DFT results

| Crystal | Symmetry | Case | Method | Remark | Result | lab value |
|---|---|---|---|---|---|---|
| cubic BaSnO3 | Pm-3m | - | GGA-PBE | - | isotropic shear modulus μ (Hill approximation) 91.95 GPa; isotropic Young's modulus in the Voigt–Reuss–Hill (VRH) scheme 222.7 GPa; elastic stiffness constant C11 251.7 GPa; elastic stiffness constant C12 66.93 GPa; elastic stiffness constant C44 91.68 GPa; VRH Poisson's ratio 0.211 | shear modulus 99.9 GPa (cubic, ceramic, 298 K, about 95% dense), Young's modulus 244 GPa (cubic, ceramic, 298 K, about 95% dense), Poisson's ratio 0.221 (polycrystal, 95% dense, ultrasonic pulse-echo) |
| CdCl2-type cadmium bromide | R3̄m, #166 | 2D form, 1-layer slab | HSE | - | ionization potential 8.04 eV | - |
| Sb₂Se₂Te | R3m, #160 | 2D form, 1-layer slab | PBE+D3(BJ) | doubtful | ionization potential 5.43 eV | - |
| GeSi₃C₃Sn(112̄0) | P3m1, #156 | 8.5 Å thin film | r²SCAN | - | D(E) averaged from about 0.2 eV below to about 0.2 eV above EF 0.288 states/eV per atom | - |
| AgMg₂GaSe₂S₂ | Pmn2₁, #31 | - | r²SCAN | - | atomic volume 23.8 Å³/atom | - |
| BaPtSi₃(100) | I4mm, #107 | 8.8 Å thin film | r²SCAN | - | mean NN distance 2.608 Å; film thickness measured between the outermost atomic centers 7.077 Å; shortest interatomic distance d_min 2.354 Å | - |
| calcium | - | slab model of the (110) surface, roughly 14 Å in thickness, outermost Ca sites occupied by Sr | GGA-PBEsol | - | mean NN distance 3.820 Å; geometric thickness (center to center of the outermost atoms) 11.92 Å; substituent–host nearest-neighbor distance in the film 3.979 Å | - |
| Hf₂S₂SeTe | P3m1, #156 | neutral Li interstitial defect (Liᵢ), 24-site supercell | r2SCAN+D3(BJ) | - | maximum change in position of a host atom 0.197 Å | - |
| MoN | P63/mmc | neutral Mo vacancy (site 2 of 2), 32-atom cell, N-rich | optB88-vdW | doubtful: it includes the strain energy of another functional's geometry | defect formation energy -1.07 eV | - |
| VO2 | - | (100) film, about 9 Å thick, with Se for the outermost O | GGA-PBE | - | magnetic moment 0.35 Bohr magnetons per atom | - |
| La₃YSe₄ | Pm3̄m, #221 | - | vdW-DF | - | atomic volume 29.1 Å³/atom | - |
| InI | Cmcm | (010) surface, 12.5 Å film | GGA-PBEsol | - | conduction band minimum below the vacuum level 3.26 eV | - |
| MoTiC2 | P-6m2 | (11-20) surface, 3.6 Å film | RPBE | - | calculated energy gap 0.00 eV | - |
| CoNiB | Ima2, #46 | - | TPSS | - | D(E) averaged from about 0.4 eV below to about 0.4 eV above EF 0.974 states/eV per atom; spin polarization around the Fermi energy -40.73 %; largest atomic spin magnetic moment 0.750 μB | - |
| Mg2SnSiN4 | I-4 | neutral Mg interstitial, 32-atom cell, from the pure elements | GGA-PBE | doubtful: it includes the strain energy of another functional's geometry | defect formation energy 5.44 eV | - |
| ordered W₀.₅Mo₀.₅O₃ | Pmn2₁, #31 | 2D form, 1-layer slab | LDA | - | calculated energy gap 1.04 eV | - |
| Ru2PAs | Pmn21 | - | PET-MAD-S 1.6 (machine-learned potential) | - | atomic volume 14.4 Å³/atom | - |
| SrRuO3 | I4/mcm | - | GGA-PBE | - | atomic volume 12.4 Å³/atom | SrRuO3 (Pnma): volume 12.08 Å³/atom (diffraction) |
| VCoSi | F4̄3m, #216 | Ge replacing Si (Ge_Si), site fraction 1/8 | LDA | - | calculated widest band gap in the vicinity of the Fermi level 0.519 eV; calculated electronic gap between occupied and empty levels 0.519 eV | - |
| CdZn4S5 | R3m | - | GGA-PBE | - | formation energy per atom -0.75 eV per atom | - |
| Ta₃Nb₂Si₄C | Imm2, #44 | - | GGA-PBEsol | - | formation energy per atom -0.19 eV per atom | - |
| ordered Hf₀.₅Zr₀.₅O₂(001) | P2₁/c, #14 | 5.4 Å thin film | CHGNet 0.3.0 (machine-learned potential) | - | E_surf 0.94 J/m² | - |
| PdAuSn₈(010) | C222, #21 | 17.3 Å thin film | GGA-PBEsol | - | mean NN distance 2.777 Å; film thickness measured between the outermost atomic centers 14.27 Å; shortest interatomic distance d_min 2.735 Å | - |
| Pt₃Ga₇ | Im3̄m, #229 | neutral Pt monovacancy (VPt), 40-site supercell | GGA-PBEsol | - | D(E) averaged from about 0.4 eV below to about 0.4 eV above EF 0.230 states/eV per atom | - |